| Compound | Symmetry | Case | Method | Remark | Result | expt. |
|---|---|---|---|---|---|---|
| C16H11BrO | P21/c, #14 | under an applied pressure of 1 GPa | DD-r2SCANH | - | calculated direct gap Eg,dir 3.628 eV | - |
| orthorhombic tridymite (SiO2) | C2221 | +1% uniaxial strain along [100] | DFT (LDA) | - | calculated direct gap Eg,dir 5.416 eV | unstrained SiO2 (P42/mnm): optical gap 8.75 eV (single crystal, 290 K, optical absorption threshold) |
| Ta4Co5P5 | I-4 | at 4 GPa | PBE0 | - | calculated direct gap Eg,dir 2.713 eV | - |
| C18H22Al2O4Se2 | P-1, #2 | under an applied pressure of 2 GPa | r2SCAN+D3(BJ) | - | calculated direct gap Eg,dir 3.781 eV | - |
| C24H16F4I2N2 | P-1, #2 | +2.4% [010] uniaxial strain | HSE06+D3(BJ) | - | calculated direct gap Eg,dir 4.226 eV; direction-averaged hole mass mh (harmonic mean) 3.012 m₀ | - |
| scandium(III) telluride (Sc2Te3) | Fddd, #70 | under biaxial strain of +1.5% in the (100) plane, other dimensions fixed | DFT-r2SCAN | - | calculated direct gap Eg,dir 0.436 eV | - |
| 3R-indium monoselenide | - | - | evGW0@r2SCAN | - | calculated direct gap Eg,dir 1.433 eV | smallest direct gap 1.35 eV (rhombohedral) |
| LaFCl2 | R3m, #160 | - | HSE06+D3 | doubtful: two programs disagree under rev-vdW-DF2 | calculated direct gap Eg,dir 6.198 eV | - |
| Rb2LaBiS4 | P2/m | at 1 GPa | DFT-HSE06 | - | calculated direct gap Eg,dir 2.937 eV | - |
| ScGaAl2N4 | Cmmm, #65 | under an applied pressure of 6 GPa | DFT-HSE06 | - | calculated direct gap Eg,dir 3.599 eV | - |
| Cd5Zn2S6Se | R3m, #160 | uniaxially strained by -3% along [0001], zero transverse strain | DFT-r2SCAN | - | calculated direct gap Eg,dir 1.698 eV | - |
| PdO2F2 | P-1, #2 | - | HSE06+D3 | - | calculated direct gap Eg,dir 2.368 eV | - |
| NS2 | P-1, #2 | under an applied pressure of 4.5 GPa | HSE06+D3 | - | calculated direct gap Eg,dir 2.106 eV; modulus of rigidity (Hill average) 26.14 GPa; E_VRH 66.98 GPa; isotropic Poisson ratio (VRH) 0.281 | - |
| Y3TaS7 | Cmcm | - | DFT-HSE06 | - | calculated direct gap Eg,dir 1.607 eV | - |
| orthorhombic-II hafnium oxide | - | -1% [010] uniaxial strain | DFT-PBEsol | - | calculated direct gap Eg,dir 3.126 eV | unstrained HfO2 (monoclinic, P21/c): smallest direct gap 5.61 eV (powder, 300 K, diffuse reflectance) |
| CuNbO3 | C2/m, #12 | +1.5% [001] uniaxial strain | DFT-HSE06 | - | calculated direct gap Eg,dir 2.307 eV | unstrained CuNbO3 (C2/m): smallest direct gap 2.09 eV (powder, diffuse reflectance) |
| CsInCdCl6 | P312, #149 | fixed CsGaCdCl6 cell | evGW0@r2SCAN | - | calculated direct gap Eg,dir 6.803 eV | - |
| CsScTe2 | P63/mmc, #194 | fixed RbScTe2 cell | DFT-PBEsol | - | calculated direct gap Eg,dir 1.403 eV | - |
| Cd6S5Te | R3, #146 | +0.5% [1-100] uniaxial strain | DFT-PBEsol | - | calculated direct gap Eg,dir 0.846 eV | - |
| Al3VO7 | R3m | on the lattice of Ga3VO7 | GW (G0W0@r2SCAN) | - | calculated direct gap Eg,dir 6.137 eV | - |
| Ba4SbTe2I | I4/mmm | - | DFT-r2SCAN | - | calculated direct gap Eg,dir 0.977 eV | - |
| PoBiBr | P3m1, #156 | +3% [11-20] uniaxial strain | PBE0 | - | calculated direct gap Eg,dir 1.629 eV; median photon energy hν for optical transitions 4.123 eV | - |
| C8H8OS2 | P-1, #2 | under biaxial strain of +1.5% in the (001) plane, other dimensions fixed | DFT (LDA) | - | calculated direct gap Eg,dir 2.090 eV | - |
| Mg3BN3 | P4/mmm | +1% biaxial strain in the (001) plane | DFT-r2SCAN | - | calculated direct gap Eg,dir 0.756 eV | - |
| MgHgZn2Te4 | R3m | - | DFT-PBEsol | - | calculated direct gap Eg,dir 0.504 eV | - |
| BaPbTi2O6 | Amm2, #38 | +1.6% [010] uniaxial strain | DFT-PBEsol | - | calculated direct gap Eg,dir 2.590 eV | - |
| Rb2TaSBr5 | I4mm, #107 | - | CAM-B3LYP | - | calculated direct gap Eg,dir 5.811 eV | - |
| MgHgS2 | Pmc21 | - | DFT-r2SCAN | - | calculated direct gap Eg,dir 1.627 eV | - |
| PbZn5S4Te2 | R3, #146 | - | GW (G0W0@r2SCAN) | - | calculated direct gap Eg,dir 3.160 eV; median photon energy hν for optical transitions 6.072 eV | - |
| In4AlP3As2 | Imm2, #44 | - | DFT-HSE06 | - | calculated direct gap Eg,dir 1.200 eV | - |
| ZnY2GeN4 | I-42m | - | vdW-DF | - | calculated direct gap Eg,dir 1.567 eV | - |
| K2SI3Br3 | Fmm2, #42 | under biaxial strain of +2.4% in the (001) plane, other dimensions fixed | M06-2X | - | calculated direct gap Eg,dir 3.978 eV | - |